DFT results

[DFT (PBEsol)] Pd₂TeSe₃ [#4]: density of states within about 0.4 eV of the Fermi level = 0.562 states/eV per atom
[DFT (PBE)] WMoO₄ [#8] (remark: doubtful): mean electron effective mass = 0.63 m_e
[WC] chalcopyrite AgInTe₂(110) surface, film thickness 9.1 Å (remark: doubtful: it includes the strain energy of another functional's geometry): surface energy = 0.29 J/m2
[DFT (PBE)] SrMg₂FeH₈ [#164], point defect V_H (q = 0) (next to 1 Fe), 36-atom cell, chemical potentials of the pure elements: formation energy = 1.34 eV
[DFT (PBE)] WO₂Br₂ [#51], two-dimensional (2D) nanosheet, thickness of 2 layers: calculated smallest direct gap = 0.809 eV
[DFT-LDA] CoRh(110) surface [#123], film thickness 5.6 Å: density of states within about 0.2 eV of the Fermi level = 1.848 states/eV per atom, spin polarisation near the Fermi level = -22.04 %, largest spin moment on one atom = 1.776 μB
[DFT (PBE)] B27 FeB(010) surface, film thickness 4.4 Å: surface energy = 3.08 J/m2
[r2SCAN meta-GGA] LuB₂C₂ [#127]: density of states within about 0.4 eV of the Fermi level = 0.153 states/eV per atom, shear modulus (Hill average) = 130.2 GPa, Young's modulus (Hill average) = 318.7 GPa, elastic constant C11 = 547.0 GPa, elastic constant C12 = 253.0 GPa, elastic constant C13 = 29.81 GPa
[DFT (PBEsol)] NaBi, (110)-oriented slab, ≈12-Å-thick layer, film plane {100} in the underlying cubic frame: lattice constant a = 4.789 Å, lattice constant b = 4.844 Å, mean distance to the nearest neighbour = 3.328 Å, height between the outermost atoms = 10.26 Å
[DFT (PBE)] half-Heusler ZrCoBi: lattice constant a = 6.224 Å; vs measured: a = 6.174 Å (polycrystal, X-ray diffraction)
[r²SCAN+D3(BJ)-ATM] Mo₆IrAu [#200], point defect Pt_Au, sublattice concentration 1/4: substitution energy = -1.18 eV
[DFT-LDA] hexagonal CdTe(101̄0) surface, film thickness 16.2 Å: electron affinity = 4.61 eV; vs measured: CdTe (cubic, F-43m): electron affinity = 4.4 eV